Computed values

Compound; Symmetry; System; Theory; Result; measured
ordered In₀.₅Ga₀.₅N; P3m1; P3m1 configuration, 38% heteroatomic pairs; GFN1-xTB (tight binding); relative energy vs. the P3m1 ordering with 25% heteroatomic pairs -2.305 meV atom⁻¹; -
Au₂Ag; P6₃/mmc; -; EAM (force field); V/N 17 Å3/atom; -
rocksalt ScN; -; +2% isotropic strain within the (001) plane; DFT-PBEsol; theoretical energy gap 0.0 eV; unstrained ScN (rock salt, Fm-3m): band gap = 1.2 eV (ARPES)
Ag₂CrO₄; Cmcm; -; DFT-PBEsol; theoretical energy gap 0.9 eV; Ag2CrO4 (Pnma): band gap = 1.75 eV (powder)